{"compound": "(110)-oriented tetragonal BeHgS2 surface", "space_group": "I-42d", "system": "3.8 Å film", "method": "DFT-HSE06", "calculated Eg^dir [eV]": 3.561}
{"compound": "MgAuBiTe3", "space_group": "P21/m", "system": "(010) surface, 8.8 Å film", "method": "DFT-HSE06", "calculated Eg^dir [eV]": 1.643}
{"compound": "monoclinic ordered W0.2Mo0.8S2", "space_group": "Cm", "system": "sheet, 2 layers", "method": "HSE12", "calculated Eg^dir [eV]": 2.283, "hole eff. mass (directional harmonic avg.) [m0]": 0.889, "experiment": "W0.2Mo0.8S2 (alloy, P63/mmc): optical gap = 1.82 eV (monolayer, PL emission energy, photoluminescence)"}
{"compound": "Pb4CdS3Se2", "space_group": "R3m", "method": "DFT-PBEsol", "calculated Eg^dir [eV]": 0.347}
{"compound": "CsAuTeSe2", "space_group": "C2/c", "system": "(001) surface, 14.5 Å film", "method": "DFT-HSE06", "calculated Eg^dir [eV]": 2.248}
{"compound": "monoclinic Mo3Re2S10", "space_group": "Cm", "method": "HSE06+D3(BJ)", "remark": "doubtful", "calculated Eg^dir [eV]": 0.661}
{"compound": "(100)-oriented monoclinic AcHO2 surface", "space_group": "P21", "system": "17.0 Å film", "method": "HISS", "calculated Eg^dir [eV]": 5.196}
{"compound": "(010)-oriented monoclinic In5P2As2Sb surface", "space_group": "Cm", "system": "4.3 Å film", "method": "HISS", "calculated Eg^dir [eV]": 2.561}
{"compound": "SrNiH6", "space_group": "R-3m", "system": "(11-20) surface, 7.0 Å film", "method": "r²SCAN+rVV10", "calculated Eg^dir [eV]": 2.218}
{"compound": "orthorhombic germanous oxide", "space_group": "Imm2", "system": "sheet, 2 layers", "method": "r²SCAN+rVV10", "calculated Eg^dir [eV]": 2.997}
{"compound": "(11-20)-oriented trigonal tricalcium dinitride surface", "space_group": "P-3m1", "system": "11.5 Å film", "method": "PBEsol+D3(BJ)", "calculated Eg^dir [eV]": 0.850, "experiment": "bulk Ca3N2 (α, anti-bixbyite, Ia-3): band gap = 1.55 eV"}
{"compound": "monoclinic TlAu3O6", "space_group": "C2/m", "system": "sheet, 2 layers", "method": "DFT (LDA)", "calculated Eg^dir [eV]": 1.804}
{"compound": "monoclinic CuHgInTe3", "space_group": "Cm", "method": "DFT-HSE06", "calculated Eg^dir [eV]": 0.525}
{"compound": "ZrRhAs", "space_group": "F-43m", "method": "DFT-HSE06", "calculated Eg^dir [eV]": 2.013}
{"compound": "(110)-oriented tetragonal Sr2CaBN3 surface", "space_group": "P4/mmm", "system": "10.4 Å film", "method": "DFT-PBEsol", "calculated Eg^dir [eV]": 0.992}
{"compound": "(100)-oriented orthorhombic NaCa3Bi2H surface", "space_group": "Immm", "system": "9.2 Å film", "method": "DFT-HSE06", "calculated Eg^dir [eV]": 0.406}
{"compound": "(010)-oriented orthorhombic Ba2HfOS3 surface", "space_group": "Immm", "system": "10.0 Å film", "method": "HSEsol", "calculated Eg^dir [eV]": 2.666}
{"compound": "monoclinic ordered Cd0.25Zn0.75S", "space_group": "Cm", "method": "DFT (LDA)", "calculated Eg^dir [eV]": 1.422, "experiment": "Cd0.25Zn0.75S (alloy, P63mc): band gap = 3.2 eV (film, optical absorption)"}
{"compound": "(100)-oriented tetragonal Cu2InAlTe4 surface", "space_group": "I-42m", "system": "6.1 Å film", "method": "HISS", "calculated Eg^dir [eV]": 2.074}
{"compound": "(001)-oriented tetragonal SrH4N2 surface", "space_group": "I41/amd", "system": "13.6 Å film", "method": "DFT-HSE06", "calculated Eg^dir [eV]": 3.377}
{"compound": "(11-20)-oriented rhombohedral ordered Hg0.75Zn0.25Te surface", "space_group": "R3m", "system": "4.5 Å film", "method": "DFT-PBEsol", "calculated Eg^dir [eV]": 1.504}
{"compound": "(100)-oriented triclinic HgTl4S2 surface", "space_group": "P-1", "system": "3.9 Å film", "method": "DFT-HSE06", "calculated Eg^dir [eV]": 2.174}
{"compound": "monoclinic Sn3S4Se2", "space_group": "C2/m", "system": "sheet, 2 layers", "method": "DFT (LDA)", "calculated Eg^dir [eV]": 0.875}
{"compound": "monoclinic ordered In0.75Ga0.25Se", "space_group": "Pm", "method": "DFT (LDA)", "calculated Eg^dir [eV]": 0.211}
{"compound": "(100)-oriented orthorhombic In2AlN2As surface", "space_group": "Imm2", "system": "7.3 Å film", "method": "rev-vdW-DF2", "calculated Eg^dir [eV]": 0.855}
{"compound": "(010)-oriented monoclinic scandium orthoaluminate surface", "space_group": "P21/m", "system": "9.7 Å film", "method": "DFT-HSE06", "calculated Eg^dir [eV]": 5.105}
{"compound": "Cd2HgZn2Se5", "space_group": "R3m", "method": "HISS", "calculated Eg^dir [eV]": 1.416, "hole eff. mass (directional harmonic avg.) [m0]": 0.304}
{"compound": "(11-20)-oriented trigonal MgZn2P2 surface", "space_group": "P-3m1", "system": "5.9 Å film", "method": "TASK", "calculated Eg^dir [eV]": 1.905}
{"compound": "(11-20)-oriented trigonal CsKZn2As2 surface", "space_group": "P-3m1", "system": "8.4 Å film", "method": "HSE12", "calculated Eg^dir [eV]": 1.948}
{"compound": "orthorhombic LaAuS2", "space_group": "Pmma", "method": "DFT-HSE06", "calculated Eg^dir [eV]": 1.282}
{"compound": "Ga3BN3P", "space_group": "P3m1", "system": "(11-20) surface, 6.4 Å film", "method": "DFT-PBEsol", "calculated Eg^dir [eV]": 1.215}
{"compound": "RbSb", "space_group": "P212121", "system": "(001) surface, 19.1 Å film", "method": "sX-LDA", "calculated Eg^dir [eV]": 0.859, "experiment": "bulk RbSb (P212121): band gap = 0.88 eV"}